Simulation summary

wurtzite CdTe (P6₃mc, hexagonal) by PBE+D3(BJ) → cell length a 4.601 Å, unit-cell parameter c 7.558 Å, ρ_calc 5.752 g/cc, avg. NN distance r_NN 2.822 Å, min. NN distance for Cd 2.822 Å; vs experiment: a = 4.57, c = 7.47 Å (hexagonal), density 5.9 g/cm³ (wurtzite, 300 K)
ordered Ga₀.₁₂₅Al₀.₈₇₅N (P3m1, trigonal), under an applied pressure of 4.5 GPa by DFT (PBE) → cell length a 3.117 Å, unit-cell parameter c 20.03 Å, ρ_calc 3.652 g/cc, avg. NN distance r_NN 1.894 Å, shortest Ga–neighbor distance in the first coordination shell 1.922 Å, distance from Ga to its farthest first-shell neighbor 1.974 Å
ordered Mg₀.₂₅Cd₀.₇₅O (P3m1, trigonal), -0.5% strain applied along the [0001] axis by DFT-LDA → cell length a 3.472 Å, unit-cell parameter c 11.26 Å, ρ_calc 6.008 g/cc, avg. NN distance r_NN 2.085 Å, shortest Cd–neighbor distance in the first coordination shell 2.150 Å, distance from Cd to its farthest first-shell neighbor 2.181 Å
Ta₂NbC₃ (Immm, orthorhombic), -1.2% strain applied along the [100] axis by DFT (PBEsol) → cell length a 3.105 Å, lattice constant b 4.452 Å, unit-cell parameter c 9.474 Å, ρ_calc 12.45 g/cc, avg. NN distance r_NN 2.210 Å, shortest Ta–neighbor distance in the first coordination shell 2.206 Å
RbSrLaTeO₆ (F-43m, cubic) by DFT (PBE) → cell length a 8.623 Å, ρ_calc 5.549 g/cc, avg. NN distance r_NN 2.217 Å, shortest O–neighbor distance in the first coordination shell 1.957 Å, distance from O to its farthest first-shell neighbor 1.957 Å
PtPdS₄, two-dimensional structure by DFT (PBEsol) → cell length a 3.519 Å, lattice constant b 6.093 Å, avg. NN distance r_NN 2.370 Å, vertical height h between the lowest and highest atoms 2.447 Å, shortest Pt–neighbor distance in the first coordination shell 2.370 Å, distance from Pt to its farthest first-shell neighbor 2.371 Å
Si5C4Ge (R3m) by rev-vdW-DF2 → cell length a 3.059 Å, unit-cell parameter c 46.70 Å, ρ_calc 3.437 g/cc, avg. NN distance r_NN 1.945 Å
Zr₄Al₃C₆ (P6₃/mmc, hexagonal), -3% strain applied along the [0001] axis by r2SCAN meta-GGA → cell length a 3.367 Å, unit-cell parameter c 32.05 Å, ρ_calc 5.466 g/cc, avg. NN distance r_NN 2.156 Å, shortest C–neighbor distance in the first coordination shell 1.943 Å, distance from C to its farthest first-shell neighbor 2.386 Å
InFe3O6 (R3), +1.5% biaxial strain in the (0001) plane by DFT (PBEsol) → cell length a 5.211 Å, unit-cell parameter c 13.62 Å, ρ_calc 5.884 g/cc, avg. NN distance r_NN 1.962 Å, shortest Fe–neighbor distance in the first coordination shell 1.939 Å, distance from Fe to its farthest first-shell neighbor 2.148 Å
Hg11Ga4P4Cl16 (C2/m), -1% uniaxial strain along [001] by DFT-LDA → cell length a 12.73 Å, lattice constant b 7.016 Å, unit-cell parameter c 21.54 Å, ρ_calc 5.497 g/cc, avg. NN distance r_NN 2.258 Å, shortest Ga–neighbor distance in the first coordination shell 2.131 Å; vs experiment: Hg11Ga4P4Cl16 (C2/m): a = 12.762, b = 7.353, c = 22.04 Å (293 K, X-ray diffraction, on the paper's own axes)
NaTaN₂ (R-3m, rhombohedral) by DFT (PBEsol) → cell length a 3.111 Å, unit-cell parameter c 16.92 Å, ρ_calc 8.146 g/cc, avg. NN distance r_NN 2.200 Å, shortest Ta–neighbor distance in the first coordination shell 2.102 Å, distance from Ta to its farthest first-shell neighbor 2.102 Å; vs experiment: a = 3.139, c = 16.925 Å
ordered In₀.₇₅Ga₀.₂₅Te₀.₈₇₅S₀.₁₂₅ (Amm2, orthorhombic), under an applied pressure of 3 GPa by r2SCAN meta-GGA → cell length a 6.785 Å, lattice constant b 11.52 Å, unit-cell parameter c 11.52 Å, ρ_calc 6.466 g/cc, avg. NN distance r_NN 2.809 Å, shortest In–neighbor distance in the first coordination shell 2.493 Å
SnGe₂N₄ (P2₁/m, monoclinic), (100) in-plane biaxial strain of -0.5% by r2SCAN meta-GGA → cell length a 8.291 Å, lattice constant b 3.175 Å, unit-cell parameter c 8.303 Å, ρ_calc 5.551 g/cc, avg. NN distance r_NN 1.862 Å, shortest N–neighbor distance in the first coordination shell 1.830 Å
CuAl2-type Zr₂Ni by DFT (PBE) → cell length a 6.503 Å, unit-cell parameter c 5.235 Å, ρ_calc 7.235 g/cc, avg. NN distance r_NN 2.715 Å, shortest Zr–neighbor distance in the first coordination shell 2.763 Å, distance from Zr to its farthest first-shell neighbor 3.442 Å; vs experiment: a = 6.49, c = 5.27 Å (CuAl2 type), density 7.234 g/cm³ (single crystal, 293 K)
ordered Hg₀.₅Zn₀.₅S (P3m1, trigonal) by DFT-LDA → cell length a 3.906 Å, unit-cell parameter c 32.67 Å, ρ_calc 6.349 g/cc, avg. NN distance r_NN 2.370 Å
NbMnFe₄ (P-6m2, hexagonal), (0001) in-plane biaxial strain of +1% by DFT (PBE) → cell length a 4.803 Å, unit-cell parameter c 7.747 Å, ρ_calc 7.967 g/cc, avg. NN distance r_NN 2.500 Å, shortest Mn–neighbor distance in the first coordination shell 2.786 Å, distance from Mn to its farthest first-shell neighbor 2.925 Å